DFT results

1. LaPPd2Sb [P4/nmm]: DFT (PBEsol) volume per atom 20 Å^3/atom
2. AlCr5GaMo [P-4m2], 2/2 superlattice: MACE-MPA-0 (machine-learned potential) volume per atom 13 Å^3/atom
3. MgAlY6C2 [P4/mmm], 2 + 2 superlattice: r2SCAN meta-GGA volume per atom 24 Å^3/atom
4. PbSnW6 [Pm-3], 1/1 superlattice: PET-OMAD-S (machine-learned potential) volume per atom 17 Å^3/atom
5. IrRhTi [P2/m], 1/1 superlattice: DFT (PBEsol) volume per atom 14 Å^3/atom
6. BiNbO4 [Cmc21]: r2SCAN meta-GGA volume per atom 14 Å^3/atom [expt.: BiNbO4 (P-1): volume = 13.55 Å³/atom (diffraction)]
7. CaO2 [I4/mmm]: r2SCAN meta-GGA volume per atom 12 Å^3/atom
8. Ni4BC [P-3m1], 2 + 2 superlattice: SevenNet-0 (machine-learned potential) volume per atom 9 Å^3/atom
9. Ti2Rh [C2/m]: HSE06 hybrid DFT volume per atom 15 Å^3/atom
10. MnFeCo [Cmme], 2 + 2 superlattice: PET-OMat-S (machine-learned potential) volume per atom 11 Å^3/atom
11. tetragonal O3PbTi [P4mm]: r2SCAN meta-GGA (remark: doubtful: it relaxed to a cell whose proportions differ from the given one's by over 8%) volume per atom 13 Å^3/atom [expt.: volume = 12.67 Å³/atom (158 K, diffraction)]
12. LaMn2 [Fd-3m]: DFT (PBEsol) (remark: not the ground state) volume per atom 17 Å^3/atom
13. ordered InSb0.5As0.5 [P4/nmm], 2/2 superlattice: r2SCAN meta-GGA volume per atom 26 Å^3/atom
14. Pd2AgZn [P4/mmm]: HSE06 hybrid DFT volume per atom 15 Å^3/atom
15. L12 Al3Ti: PET-OMat-S (machine-learned potential) volume per atom 16 Å^3/atom
16. Mg3ZnS2Te2 [Pmm2]: DFT (PBEsol) volume per atom 26 Å^3/atom
17. Al6FeLa2Ru [P4/mmm], 1/1 superlattice: DFT (PBEsol) volume per atom 20 Å^3/atom
18. AsBr2MoPW [P3m1], 2/2 superlattice: SevenNet-0+D3(BJ) (machine-learned potential) (remark: doubtful: it relaxed to a cell whose proportions differ from the given one's by over 8%) volume per atom 20 Å^3/atom
19. O3SrTi [Amm2]: DFT (PBEsol) volume per atom 12 Å^3/atom [expt.: O3SrTi (Pm-3m): volume = 11.91 Å³/atom (diffraction)]
20. CSc2 [P-3m1]: r2SCAN meta-GGA volume per atom 18 Å^3/atom
21. ordered In0.5Ga0.5P0.5As0.25Sb0.25 [C2], 1/1 superlattice: HSE06 hybrid DFT volume per atom 25 Å^3/atom
22. tetrataenite (FeNi): DFT-LDA volume per atom 10 Å^3/atom [expt.: volume = 11.49 Å³/atom (diffraction)]
23. As4Ir3La2Ni [P-4m2]: DFT (PBEsol) volume per atom 18 Å^3/atom
24. MnCu4ZnInGa [P4/mmm], 1 + 1 superlattice: MACE-MPA-0 (machine-learned potential) (remark: doubtful: it relaxed to a cell whose proportions differ from the given one's by over 8%) volume per atom 14 Å^3/atom